Calculated properties

| compound | space group | case | functional | result | measured |
|---|---|---|---|---|---|
| tetragonal Hf1 Mo1 N2 | P4/mmm, #123 | on the lattice of TiMoN2 | DFT-PBEsol | near-Fermi-level density of states (DOS, window half-width ≈ 0.2 eV) 0.530 states/eV per atom; average electron speed at the Fermi level 5.994 10⁵ m/s | - |
| hexagonal Co1 Cu1 | P-6m2, #187 | - | WC | net magnetic moment μ 0.8 μB per atom | - |
| tetragonal Al2 Mo1 | P4/mmm, #123 | -1.5% biaxial strain in the (001) plane | PET-OMat-S (machine-learned potential) | lowest zone-centre optic mode frequency (negative when imaginary) 156.8 cm⁻¹ | - |
| rock salt rubidium iodide | Fm-3m, #225 | - | PBE0@PBE | theoretical lowest direct bandgap 5.516 eV | band gap 6.1 eV (rocksalt) |